Simulation summary

* ordered Hf0.75Zr0.25N in Cmmm, No. 65: DFT (PBE) density of states within about 0.2 eV of the Fermi level 0.326 states/eV per atom
* AgGaTe2 in Ama2: PBE+D4 theoretical band gap 0.00 eV [observed: AgGaTe2 (chalcopyrite, I-42d): band gap 1.32 eV (300 K)]
* NaCl-type YSb: r2SCAN meta-GGA volume 30.0 Å³ per atom [observed: volume 29.28 Å³/atom (diffraction)]
* ordered Na2S0.5Se0.5 in P4/mmm, No. 123: DFT (PBEsol) volume 24.3 Å³ per atom
* titanium cobalt aluminum nitride (Ti4CoAlN2) in P-6m2, No. 187, +3% uniaxial deformation along [0001]: WC density of states within about 0.2 eV of the Fermi level 0.768 states/eV per atom, energy relative to the unstrained cell 9.621 meV/atom, uniaxial stress, positive in tension 8.230 GPa
* rutile GeO2: GW (G0W0@PBE) theoretical smallest direct gap 3.332 eV [observed: band gap 4.68 eV (rutile)]
* ordered Cd0.5Zn0.5O in P-4m2, No. 115, (100) plane strained biaxially by +1%: r2SCAN meta-GGA volume 14.0 Å³ per atom
* ruthenium nickel silicide (RuNiSi4) in R-3m, No. 166: DFT (PBEsol) formation energy -0.41 eV per atom
* strontium hafnium lead oxide (Sr2HfPbO6) in P4/mmm, No. 123, at p = 6 GPa: HSE06@PBE theoretical smallest direct gap 4.162 eV
* orthorhombic InLaO3: r2SCAN0 theoretical band gap 5.22 eV
* MgZr2O5 in Cmcm: rigid-ion Morse (force field) (remark: without LO-TO splitting) highest zone-center phonon frequency 899 cm⁻¹
* HfWCN in P4/mmm, No. 123, at the lattice parameters of TiHfCN: SevenNet-l3i5 (machine-learned potential) elastic constant C44 44.55 GPa, Poisson's ratio (Hill average) 0.370, longitudinal speed of sound in a polycrystal 5.066 km/s, transverse speed of sound in a polycrystal 2.300 km/s, elastic Debye temperature 344.7 K
* BaSnS2 in R-3m: DFT (PBE) formation energy -1.33 eV per atom
* Al2Ga2B3As7 in I-4m2, No. 119, +1.2% uniaxial deformation along [100]: DFT (PBEsol) volume 18.7 Å³ per atom
* Ag-In-Cu-Sn compound AgInCuSn in Pm, No. 6, at p = 0.5 GPa: PBEsol+D3(BJ) density of states within about 0.2 eV of the Fermi level 0.362 states/eV per atom
* ordered MoSe0.5Te1.5 in P3m1, No. 156, (0001) plane strained biaxially by -1.5%: PBE+D3(BJ) lattice constant a 3.388 Å, lattice constant c 13.54 Å, density 8.066 g/cm³, mean distance to the nearest neighbour 2.648 Å, shortest distance from Te to its first shell of neighbours 2.698 Å, longest distance from Te to its first shell of neighbours 2.710 Å
* ordered Sc0.5Al0.5N in R-3m, No. 166, (10-10) plane strained biaxially by +2.4%: DFT (PBE) lattice constant a 3.039 Å, lattice constant c 30.50 Å, density 4.013 g/cm³, mean distance to the nearest neighbour 2.118 Å, shortest distance from Al to its first shell of neighbours 2.061 Å, longest distance from Al to its first shell of neighbours 2.170 Å
* rutile ZnF2 in P4_2/mnm, No. 136: PET-OMat-S (machine-learned potential) volume 12.2 Å³ per atom [observed: volume 11.55 Å³/atom (diffraction)]
* Ta-W-Co compound TaWCo6 in Fm-3m, No. 225: revTPSS formation energy -0.14 eV per atom
* Ge in R-3, No. 148, at p = 8 GPa: CHGNet 0.3.0 (machine-learned potential) volume 18.7 Å³ per atom [observed: Ge (Fd-3m) at ambient pressure: volume 22.64 Å³/atom (298 K, diffraction)]
* SbNbTe4, two-dimensional structure, uniaxial strain of +2% in the sheet plane, transverse to the shortest primitive vector: DFT (PBEsol) lattice constant a 3.654 Å, lattice constant b 6.298 Å, mean distance to the nearest neighbour 2.860 Å, height between the outermost atoms 4.729 Å, shortest distance from Sb to its first shell of neighbours 2.942 Å, longest distance from Sb to its first shell of neighbours 3.302 Å
* Ta3AlC2 in P63/mmc: DFT (PBEsol) density of states within about 0.4 eV of the Fermi level 0.198 states/eV per atom
* VLiSi2O6 in C2/c, No. 15: r2SCAN meta-GGA largest spin moment on one atom 1.840 μB
* Nb2Mo2S5Se3, sheet: DFT-LDA density of states within about 0.2 eV of the Fermi level 0.576 states/eV per atom
* lithium platinum oxide (Li8PtO6) in R-3, No. 148, at p = 2.5 GPa: LAK volume 8.4 Å³ per atom
* MnIn2GeTe5 in P3m1, No. 156: rev-vdW-DF2 net magnetic moment 0.47 μB per atom
* tin platinum telluride (SnPtTe4) in P2/m, No. 10, (010) plane strained biaxially by -1%: DFT-LDA energy relative to the unstrained cell 1.844 meV/atom, mean in-plane stress, positive in tension -1.198 GPa
* AlNbC2 in P63mc: DFT (PBE) (remark: without LO-TO splitting) highest zone-center phonon frequency 828 cm⁻¹
* Co-Pt-Pd-Ni compound Co2PtPd2Ni3 in Pmm2, No. 25: DFT (PBEsol) net magnetic moment 0.88 μB per atom
* hexagonal GaN: GW (G0W0@PBE) theoretical band gap 2.54 eV [observed: band gap 3.4 eV (wurtzite, at Γ)]
* W-Ru compound WRu in P4/mmm, No. 123: RPBE volume 15.3 Å³ per atom
* As4Ga3AlN8 in P-4, No. 81: DFT (PBE) volume 12.9 Å³ per atom